First-principles data

Formula, Space group, System, Theory, Remark, ΔE_f [eV/atom], experimental value
InAgSi2O6, I-42m, -, revTPSS, doubtful: it includes the strain energy of another functional's geometry, -1.78, -
ordered NiMo₀.₅W₀.₅Si₄, C222, -, MACE-MPA-0 (machine-learned potential), doubtful: it relaxed to a cell whose proportions differ from the given one's by over 8%, -0.12, -
PbCdO₂, P4mm, -, DFT-LDA, doubtful: it includes the strain energy of another functional's geometry, -1.06, -
Ge₂C₃, R3m, -, PET-MAD-S 1.6 (machine-learned potential), doubtful: it includes the strain energy of another functional's geometry, 0.85, -
ordered PtPdGe₀.₅Si₁.₅, Pm, -, GGA-PBE, doubtful: it includes the strain energy of another functional's geometry, -0.55, -
TiSnBa₂O₆, P4/mmm, input structure in space group P4/mmm, GGA-PBEsol, doubtful: it includes the strain energy of another functional's geometry, -2.76, -
IrPt, P3̄m1, -, MACE-MPA-0 (machine-learned potential), -, 0.09, -
CoNi3SiGe3, Pm, -, revTPSS, doubtful: it includes the strain energy of another functional's geometry, -0.43, -
GaP, R3̄m, -, GGA-PBE, -, -0.29, "GaP (cubic, F-43m): formation enthalpy = -102.5 kJ/mol (298 K)"
Bi₂SrBa₃O₉, P3̄m1, -, GGA-PBEsol, -, -2.07, -
ordered AlP₀.₂₅As₀.₅Sb₀.₂₅, Pmm2, -, PBE+D3, doubtful: it includes the strain energy of another functional's geometry, -0.40, -
ZnRhCrO4, P4322, -, PBE+U, -, -1.81, -
ordered Ge₀.₅Si₀.₅O₂, R3̄m, -, GGA-PBEsol, doubtful: it includes the strain energy of another functional's geometry, -1.96, -
Pt₇TaSi₈, Pm, -, GGA-PBEsol, -, -0.68, -
In4AsSb3, Amm2, -, GGA-PBEsol, -, -0.09, -
ZnPbSe₂, R3̄m, -, SevenNet-l3i5 (machine-learned potential), -, -0.46, -
ordered Mg₀.₅Zn₀.₅O, R3m, -, GGA-PBE, -, -2.07, -
WMo, Ama2, -, PET-OMat-S (machine-learned potential), -, 0.09, -
Zr₂HfGeS₈, Pmm2, -, r²SCAN, doubtful: it includes the strain energy of another functional's geometry, -1.30, -
Sb₂O₃, Pccn, -, GGA-PBEsol, -, -1.36, "formation enthalpy = -708.7 kJ/mol (298 K, assessed thermochemical value)"
AlB₅P₆, Amm2, -, PBE+D3(BJ), -, 0.15, -
fluorite-type SiO₂, -, -, GGA-PBEsol, -, -1.76, "SiO2 (α-quartz, P3221): formation enthalpy = -910.7 kJ/mol, or -3.1463 eV/atom (298 K)"
GaInHgS₄, Aem2, -, PET-OMat-S (machine-learned potential), -, -0.47, -
Y2O3, P42/mcm, -, SCAN, doubtful: it includes the strain energy of another functional's geometry, -3.62, "Y2O3 (cubic, Ia-3): formation enthalpy = -455.4 kcal/mol (298 K)"